Formula & Symmetry & Case & observed & Theory & Remark & Result \\
\hline
Nb2Se3 & P2_1/m & +1.2% (100) biaxial strain & - & TM & - & DOS within ~0.2 eV of EF 0.516 states/eV per atom \\
AgCu2I4 & P-42m & external pressure of 1 GPa & - & PBEsol+D3(BJ) & - & DOS within ~0.2 eV of EF 0.735 states/eV per atom \\
MnCu2Ga & Fm-3m & I4/mmm starting geometry & - & rSCAN & - & DOS within ~0.2 eV of EF 0.309 states/eV per atom; ⟨vF⟩ 8.280 10⁵ m/s; spin polarisation near the Fermi level -10.40 %; max. atomic spin moment ms 3.866 Bohr magnetons \\
KCaTa2O6 & Cmmm & - & - & r2SCAN & - & DOS within ~0.2 eV of EF 0.173 states/eV per atom \\
V4WC4N & R-3m & - & - & AM05 & - & DOS within ~0.2 eV of EF 0.516 states/eV per atom \\
MoNi3 & R-3m & on the lattice of MoPd3 & - & HSEsol & - & DOS within ~0.2 eV of EF 0.662 states/eV per atom; spin polarisation near the Fermi level -17.51 %; max. atomic spin moment ms 0.968 Bohr magnetons \\
TaRh6Ga & P4/mmm & - & - & WC & - & DOS within ~0.2 eV of EF 0.751 states/eV per atom \\
YFe2GeP & I4mm & +1.2% uniaxial strain along [110] & - & TPSS & - & DOS within ~0.2 eV of EF 0.531 states/eV per atom \\
MnFeCoNi & R3m & +4.5% biaxial strain in the (0001) plane & - & r2SCAN & - & DOS within ~0.2 eV of EF 0.721 states/eV per atom; ⟨vF⟩ 3.120 10⁵ m/s; spin polarisation near the Fermi level -54.98 %; max. atomic spin moment ms 3.311 Bohr magnetons \\
SnTiS2Se2 & P-1 & keeping the SnSiS2Se2 lattice & - & LDA & - & DOS within ~0.2 eV of EF 0.324 states/eV per atom \\
YFeB & P4/nmm & - & - & PBEsol & - & DOS within ~0.2 eV of EF 1.024 states/eV per atom; spin polarisation near the Fermi level -18.33 %; isotropic shear modulus μ (Hill approximation) 45.98 GPa; polycrystalline Young's modulus (Hill) 113.3 GPa; second-order elastic constant C11 139.5 GPa; second-order elastic constant C12 30.14 GPa \\
Ta2W6NbMo & Amm2 & - & - & HSEsol & - & DOS within ~0.2 eV of EF 0.373 states/eV per atom \\
Hf2Zr2CN3 & P3m1 & +3% (0001) biaxial strain & - & TPSS & - & DOS within ~0.2 eV of EF 0.254 states/eV per atom \\
SmCuO2 & R-3m & - & - & PBEsol+SOC & - & DOS within ~0.2 eV of EF 1.376 states/eV per atom; max. atomic spin moment ms 5.009 Bohr magnetons; maximum absolute local orbital moment 1.800 Bohr magnetons \\
Mg7Zn & P-6m2 & -1% uniaxial strain along [1-100] & - & PBEsol & doubtful & DOS within ~0.2 eV of EF 0.334 states/eV per atom \\
Ti2SiBiTe2 & P-4m2 & - & - & LDA & - & DOS within ~0.2 eV of EF 0.529 states/eV per atom \\
ZrTi2NiSi4 & Pm & - & - & WC & - & DOS within ~0.2 eV of EF 0.581 states/eV per atom \\
WRu4 & I4/m & - & - & HSE06 & - & DOS within ~0.2 eV of EF 0.785 states/eV per atom \\
SrLaZn2Si2 & P-3m1 & +1.5% biaxial strain in the (0001) plane & - & LAK & - & DOS within ~0.2 eV of EF 0.363 states/eV per atom \\
Rb2LiCdF6 & Fm-3m & +1% biaxial strain in the (001) plane, other dimensions held & - & PBEsol & - & DOS within ~0.2 eV of EF 0.752 states/eV per atom; strain energy 0.385 meV per atom; average in-plane stress (tensile positive) 0.924 GPa \\
Zr3Pd4In2 & P-3m1 & external pressure of 3 GPa & - & HSE06 & - & DOS within ~0.2 eV of EF 0.365 states/eV per atom \\
LaFePdSb2 & P4/nmm & - & - & TASK & - & DOS within ~0.2 eV of EF 0.690 states/eV per atom \\
MnGe & P2_13 & uniaxial strain ε = -1.5% along [001] & unstrained MnGe (B20 cubic, P213): ordered moment 1.83 μB (for Mn, 10 K, neutron powder diffraction) & PBEsol & - & DOS within ~0.2 eV of EF 0.721 states/eV per atom; spin polarisation near the Fermi level 10.36 %; max. atomic spin moment ms 1.936 Bohr magnetons; strain energy 2.418 meV per atom; tension-positive uniaxial stress -3.783 GPa \\
NbV2Sb & Cmcm & - & - & PBEsol & - & DOS within ~0.2 eV of EF 0.823 states/eV per atom \\